Ge<sub>3</sub>Sn<sub>3</sub>N<sub>8</sub> (Pm) / DFT-PBEsol (remark: doubtful) / direction-averaged hole mass m<sub>h</sub> (harmonic mean): 1.583 m₀
Co<sub>3</sub>NiSi<sub>4</sub> (R3), -1.2% [0001] uniaxial strain / DFT (LDA) / ⟨ε<sub>⊥</sub>⟩: 0.344 %
PbGeSSe (Pm) / rev-vdW-DF2 / computed lowest direct bandgap: 0.433 eV
orthorhombic SiS2 (Ibam), +1.6% biaxial strain in the (001) plane / r²SCAN+D4 / volume: 25.4 Å³ per atom; vs experimental value: unstrained SiS2 (Ibam): volume = 24.65 Å³/atom (diffraction)
Ru4GeSi3 (R3), -1.5% biaxial strain in the (0001) plane / DFT-PBEsol (remark: doubtful: the gap is so narrow that the bands may be crossed or inverted) / computed lowest direct bandgap: 0.224 eV
La<sub>3</sub>YO<sub>6</sub> (Cm) / DFT (LDA) / volume: 14.9 Å³ per atom
PtNiAl3 (P3m1) / DFT-PBE / elastic stiffness constant C<sub>33</sub>: 285.7 GPa / elastic stiffness constant C<sub>44</sub>: 81.93 GPa
PbSi<sub>5</sub>C<sub>6</sub> (P3m1) / GFN1-xTB (tight binding) (remark: without LO-TO splitting) / highest optical phonon frequency at Γ: 881 cm⁻¹
BaSrMn<sub>2</sub>O<sub>6</sub> (P-6m2), uniaxial strain ∥ [1-100]: +2.4%, transverse dimensions constant / MACE-MPA-0 (machine-learned potential) (remark: not the ground state) / energy difference ΔE with respect to the unstrained lattice: 3.658 meV/atom / axial stress under uniaxial loading (tensile positive): 3.412 GPa
Ti<sub>3</sub>V<sub>2</sub>N<sub>5</sub> (R-3m), 10 GPa / DFT-PBEsol / volume: 8.7 Å³ per atom
Ge<sub>4</sub>SSe<sub>2</sub>Te (Pm), +2% (001) biaxial strain, out-of-plane dimension fixed / DFT-PBEsol / computed lowest direct bandgap: 0.763 eV
TiPd<sub>6</sub>Ge<sub>3</sub>Si<sub>3</sub> (P-6m2) / DFT-r2SCAN / density of electronic states g(E) within roughly 0.4 eV on either side of the Fermi level: 0.440 states/eV per atom / spin polarization P close to the Fermi level: 11.09 % / highest spin moment of any atom: 0.827 Bohr magnetons
W<sub>3</sub>Mo<sub>2</sub>Si<sub>10</sub> (Fmmm), shear strain of +1.2% between the [100] and [001] directions / DFT-r2SCAN / density of electronic states g(E) within roughly 0.4 eV on either side of the Fermi level: 0.097 states/eV per atom / energy difference ΔE with respect to the unstrained lattice: 0.941 meV/atom / tangential stress: 1.894 GPa
Mg2CdZnO4 (P4mm) / rev-vdW-DF2 / formation energy per atom: -1.70 eV per atom
CdZn<sub>3</sub>S<sub>2</sub>Te<sub>2</sub> (Cmm2), uniaxial strain ∥ [001]: +1.5%, transverse dimensions constant / DFT-PBE / computed lowest direct bandgap: 0.566 eV
MoSTe (R3m) / DFT (LDA) / computed band gap: 0.30 eV
cubic BaNbO<sub>3</sub> / DFT-PBE / density of electronic states g(E) within roughly 0.2 eV on either side of the Fermi level: 0.258 states/eV per atom / Hill-averaged shear modulus G<sub>H</sub>: 89.03 GPa / Hill-averaged Young's modulus: 227.3 GPa / elastic stiffness constant C<sub>11</sub>: 312.8 GPa / elastic stiffness constant C<sub>12</sub>: 97.87 GPa / elastic stiffness constant C<sub>44</sub>: 78.50 GPa
BN (F-43m), at 1.5 GPa / GFN1-xTB (tight binding) / direction-averaged hole mass m<sub>h</sub> (harmonic mean): 0.743 m₀
Nb<sub>2</sub>AsP (Imm2), shear strain of +3.6% between the [100] and [010] directions / optB88-vdW / computed band gap: 0.00 eV
CdHgZnTe<sub>3</sub> (Imm2) / revTPSS (remark: doubtful: it includes the strain energy of another functional's geometry) / formation energy per atom: -0.24 eV per atom
simple cubic antimony, 3 GPa / rSCAN / volume: 28.2 Å³ per atom; vs experimental value: Sb (Pm-3m) at ambient pressure: volume = 31.55 Å³/atom (diffraction)
MoW3S8 (Pmm2) / PBE+D3(BJ) / volume: 17.4 Å³ per atom
Sc<sub>4</sub>InN<sub>5</sub> (Immm), ε<sub>biax</sub> = +1.6% in the (010) plane / DFT-PBE / energy difference ΔE with respect to the unstrained lattice: 6.268 meV/atom / average of the two in-plane principal stresses (tension taken as positive): 5.488 GPa
Al<sub>2</sub>PAs (P3m1) / GFN1-xTB (tight binding) / Hill-averaged shear modulus G<sub>H</sub>: 32.97 GPa / Hill-averaged Young's modulus: 85.23 GPa / elastic stiffness constant C<sub>11</sub>: 116.8 GPa / elastic stiffness constant C<sub>12</sub>: 51.84 GPa / elastic stiffness constant C<sub>13</sub>: 35.55 GPa / elastic stiffness constant C<sub>33</sub>: 137.3 GPa
Ba<sub>2</sub>MnMoO<sub>6</sub> (Fm-3m) / PW91 / magnetic moment per atom: 0.35 μ_B/atom
W<sub>3</sub>Mn (Pm-3n) / DFT-PBEsol (remark: doubtful) / density of electronic states g(E) within roughly 0.2 eV on either side of the Fermi level: 1.017 states/eV per atom
B20 cobalt monosilicide, shear strain of +1.5% between the [001] and [110] directions / DFT-PBE (remark: without LO-TO splitting) / highest optical phonon frequency at Γ: 427 cm⁻¹; vs experimental value: unstrained CoSi (P213): highest zone-centre phonon = 420 cm⁻¹ (single crystal, infrared reflectivity)
Ga<sub>8</sub>Te<sub>2</sub>Se<sub>5</sub>S (Pm) / PBE+D3(BJ) / CBM effective mass: 0.12 m₀
Al<sub>3</sub>PAsSb (P3m1) / PET-OMAD-S+D3(BJ) (machine-learned potential) (remark: without LO-TO splitting) / highest optical phonon frequency at Γ: 431 cm⁻¹
D022 niobium trialuminide, ε<sub>biax</sub> = +0.75% in the (001) plane / DFT-PBEsol / volume: 15.9 Å³ per atom
21R-SiC (R3m), +1.5% uniaxial strain along [1-100], other dimensions held / GFN1-xTB (tight binding) / CBM effective mass: 0.57 m₀; vs experimental value: unstrained SiC (phase not stated): electron mass = 0.6 m_e
La<sub>2</sub>Pd<sub>7</sub>Ni<sub>2</sub>Sb<sub>3</sub> (Cmcm) / DFT-PBE / magnetic moment per atom: 0.00 μ_B/atom